Simulation summary

* Cr3Mn3Zn2C2 in P-4m2: revPBE (remark: doubtful: it includes the strain energy of another functional's geometry) energy relative to the P4mm order -6.538 meV/atom
* SiGe in P6_3/mmc: GFN1-xTB (tight binding) volume 18.6 Å³ per atom
* LiNbO3 in C2/m, +1% biaxial strain in the (001) plane, other dimensions held: HSE06@PBE theoretical smallest direct gap 5.682 eV [experiment: unstrained LiNbO3 (R3c): smallest direct gap 4.12 eV (optical absorption)]
* AgNO3 in R-3c: DFT (PBE) (remark: without LO-TO splitting) highest zone-center phonon frequency 1278 cm⁻¹
* Mg14AgSb in P-6m2, -2% uniaxial strain along [0001]: DFT (r2SCAN) volume 21.5 Å³ per atom
* CaMg2PBi in P3m1, +3.6% biaxial strain in the (11-20) plane: PBE0@PBE theoretical band gap 1.40 eV
* AgCu2Sn in R-3m: PET-MAD-S 1.6 (machine-learned potential) (remark: without LO-TO splitting) highest zone-center phonon frequency 170 cm⁻¹
* CuAlI3Br in Cm: DFT (LDA) hole mass (harmonic mean over directions) 0.800 m_e
* Cu3VO4 in I-42m: HSEsol theoretical smallest direct gap 1.937 eV [experiment: optical gap 1.17 eV (roughly, at an unstated temperature, by diffuse reflectance, on a powder)]
* ferroelectric orthorhombic ZrO2, +2% biaxial strain in the (001) plane: HSE06@PBE theoretical band gap 5.87 eV [experiment: unstrained ZrO2 (phase not stated): band gap 5.6 eV]
* Sc2InN3 in C2/m, C2/m order with 50% unlike pairs: DFT (r2SCAN) volume 11.9 Å³ per atom
* Cu2HfVO4 in P4/mmm, at 16 GPa: DFT (PBEsol) volume 9.4 Å³ per atom
* BiSbTe4 in C2/m: DFT (r2SCAN) volume 33.0 Å³ per atom
* BaCaRu2O6 in I-42m: DFT (PBE) density 6.280 g/cm³, mean distance to the nearest neighbour 2.128 Å, lattice constant a 5.583 Å, lattice constant c 8.066 Å, mean distance from the Ba site to its 8 nearest neighbours 2.748 Å
* In4BrClI2 in Cm, at 1.5 GPa: DFT (r2SCAN) volume 32.2 Å³ per atom
* AuCuSnBi in P3m1, -2% biaxial strain in the (11-20) plane: SevenNet-l3i5 (machine-learned potential) volume 22.6 Å³ per atom